Computed values

Crystal, Symmetry, System, Theory, Remark, Result, measured
ordered Ta₀.₅Nb₀.₅Al₃, No. 123, -, r2SCAN meta-GGA, -, DOS near E_F (about ±0.2 eV) 0.716 states/eV per atom, -
Zr₆In₂N (zirconium indium nitride), No. 225, on the lattice of Ti6In2N, DFT (PBEsol), -, DOS near E_F (about ±0.2 eV) 0.832 states/eV per atom, -
ordered SnS₁.₅Te₀.₅, No. 156, -, rVV10, -, DOS near E_F (about ±0.2 eV) 0.334 states/eV per atom, -
Pt3Rh, Pm-3m, at 6 GPa, WC, -, DOS near E_F (about ±0.2 eV) 1.781 states/eV per atom; average Fermi velocity 3.223 10⁵ m/s, -
intermetallic Cu₄PtAl₅, No. 123, on the lattice of Ir4PtAl5, HSE06 hybrid DFT, -, DOS near E_F (about ±0.2 eV) 0.236 states/eV per atom, -
Ti₂RuSi₂ (titanium ruthenium silicide), No. 71, +1.6% biaxial strain in the (001) plane, r2SCAN+SOC, -, DOS near E_F (about ±0.2 eV) 0.674 states/eV per atom; energy difference ΔE with respect to the unstrained lattice 10.36 meV per atom; mean in-plane stress (negative in compression) 6.830 GPa, -
GaGeSb₂, No. 166, -, LAK, -, DOS near E_F (about ±0.2 eV) 0.503 states/eV per atom; average Fermi velocity 11.01 10⁵ m/s, -
BaCu₄As₂ (barium copper arsenide), No. 65, -1.2% biaxial strain in the (100) plane, MS-PBEl, -, DOS near E_F (about ±0.2 eV) 0.376 states/eV per atom, -
intermetallic ZrNbMoCu, No. 216, on the lattice of ZrNbMoIr, HSE06 hybrid DFT, -, DOS near E_F (about ±0.2 eV) 0.736 states/eV per atom; average Fermi velocity 4.412 10⁵ m/s, -
La₃YO (lanthanum yttrium oxide), No. 221, at 2 GPa, HSE06 hybrid DFT, -, DOS near E_F (about ±0.2 eV) 0.702 states/eV per atom, -
NbRh2Hg, I4/mmm, -1% biaxial strain in the (001) plane, DFT (PBEsol), -, DOS near E_F (about ±0.2 eV) 0.422 states/eV per atom; average Fermi velocity 5.787 10⁵ m/s; energy difference ΔE with respect to the unstrained lattice 2.435 meV per atom; mean in-plane stress (negative in compression) -2.448 GPa, -
Cu2Sb-type manganese aluminum germanide, -, "+2% uniaxial strain along [001], other dimensions held", r2SCAN+rVV10, -, DOS near E_F (about ±0.2 eV) 0.325 states/eV per atom; spin polarization near E_F 48.80 %; maximum local spin moment 2.640 μ_B; energy difference ΔE with respect to the unstrained lattice 5.013 meV per atom; applied uniaxial stress (σ > 0 for tension) 5.092 GPa, "unstrained MnAlGe (P4/nmm): ordered moment 1.4 μB (powder, for Mn, neutron diffraction)"
intermetallic Mo₂Ru₃Ni, No. 156, +2.25% shear strain between [11-20] and [1-100], DFT-LDA, -, DOS near E_F (about ±0.2 eV) 1.059 states/eV per atom; energy difference ΔE with respect to the unstrained lattice 1.995 meV per atom; τ 2.305 GPa, -
intermetallic YbNi₄Zn, No. 216, on the lattice of YbNi4Au, DFT-LDA, doubtful, DOS near E_F (about ±0.2 eV) 1.132 states/eV per atom, -
Ni5SiAs, P4/mmm, "+1% uniaxial strain along [001], other dimensions held", HSE03, -, DOS near E_F (about ±0.2 eV) 0.432 states/eV per atom; energy difference ΔE with respect to the unstrained lattice 0.884 meV per atom; applied uniaxial stress (σ > 0 for tension) 2.522 GPa, -
intermetallic SnPd₂Cu, No. 225, -, HSE06 hybrid DFT, -, DOS near E_F (about ±0.2 eV) 0.307 states/eV per atom; average Fermi velocity 11.46 10⁵ m/s, -
LaSn2, P-3m1, -, vdW-DF2, -, DOS near E_F (about ±0.2 eV) 0.827 states/eV per atom; average Fermi velocity 4.981 10⁵ m/s, -
intermetallic ZrAuAl, No. 194, "+3% uniaxial strain along [11-20], other dimensions held", HSE06 hybrid DFT, -, DOS near E_F (about ±0.2 eV) 0.537 states/eV per atom; energy difference ΔE with respect to the unstrained lattice 13.19 meV per atom; applied uniaxial stress (σ > 0 for tension) 7.010 GPa, -
ruthenium(IV) oxide, No. 136, +1% uniaxial strain along [100], HSE06 hybrid DFT, -, DOS near E_F (about ±0.2 eV) 0.183 states/eV per atom; energy difference ΔE with respect to the unstrained lattice 0.450 meV per atom; applied uniaxial stress (σ > 0 for tension) 1.432 GPa, -
intermetallic CaLaIn₄, No. 44, -, HISS, -, DOS near E_F (about ±0.2 eV) 0.427 states/eV per atom, -
Zr₂TaNbGe₂ (zirconium tantalum niobium germanide), No. 115, -, r2SCAN meta-GGA, -, DOS near E_F (about ±0.2 eV) 0.363 states/eV per atom; unscreened plasma energy averaged over polarisation directions 3.969 eV; unscreened plasma energy in the basal plane 4.471 eV; c-axis Drude plasma frequency 2.697 eV; mean ρ_0 × λ over crystal directions 18.67 10⁻¹⁶ Ω m²; in-plane ρλ product 15.61 10⁻¹⁶ Ω m², -
ordered Ta₃Te₁.₅S₀.₅, No. 38, -, optB86b-vdW, doubtful, DOS near E_F (about ±0.2 eV) 0.610 states/eV per atom, -
AlNTi₂ MAX phase, -, -, DFT-LDA, -, DOS near E_F (about ±0.2 eV) 0.445 states/eV per atom, -
Al₂AsB₂P₃, No. 156, +4.5% shear strain between [0001] and [11-20], DFT (PBEsol), -, DOS near E_F (about ±0.2 eV) 0.087 states/eV per atom; energy difference ΔE with respect to the unstrained lattice 3.942 meV per atom; τ 1.709 GPa, -
TiCuB, Cmcm, -1.5% biaxial strain in the (001) plane, r2SCAN meta-GGA, -, DOS near E_F (about ±0.2 eV) 0.325 states/eV per atom; energy difference ΔE with respect to the unstrained lattice 6.125 meV per atom; mean in-plane stress (negative in compression) -6.151 GPa, -
As₂Ba₂MnO₂Zn₂, No. 139, "+1% biaxial strain in the (001) plane, other dimensions held", DFT (PBEsol), -, DOS near E_F (about ±0.2 eV) 0.312 states/eV per atom; spin polarization near E_F -71.50 %; maximum local spin moment 3.946 μ_B; energy difference ΔE with respect to the unstrained lattice 1.122 meV per atom; mean in-plane stress (negative in compression) 1.328 GPa, -
CuTi2As3, P-4m2, -, DFT (PBEsol), -, DOS near E_F (about ±0.2 eV) 0.549 states/eV per atom, -
Mg3Cu3Ge, R-3m, -, HSE06 hybrid DFT, -, DOS near E_F (about ±0.2 eV) 0.276 states/eV per atom, -
MgTiZn, P4/nmm, on the lattice of MgHfZn, r2SCAN+SOC, -, DOS near E_F (about ±0.2 eV) 0.655 states/eV per atom, -
AsB₄N₂P, No. 6, -, DFT (PBEsol), -, DOS near E_F (about ±0.2 eV) 0.036 states/eV per atom, -
intermetallic MnPtCu₂, No. 139, +3% uniaxial strain along [110], r2SCAN meta-GGA, -, DOS near E_F (about ±0.2 eV) 0.339 states/eV per atom; average Fermi velocity 7.170 10⁵ m/s; spin polarization near E_F -26.43 %; maximum local spin moment 4.093 μ_B; energy difference ΔE with respect to the unstrained lattice 5.923 meV per atom; applied uniaxial stress (σ > 0 for tension) 4.479 GPa, -
vanadium disulfide, No. 166, +0.8% biaxial strain in the (0001) plane, TM, -, DOS near E_F (about ±0.2 eV) 0.452 states/eV per atom; average Fermi velocity 3.559 10⁵ m/s; spin polarization near E_F 1.42 %; maximum local spin moment 0.637 μ_B, -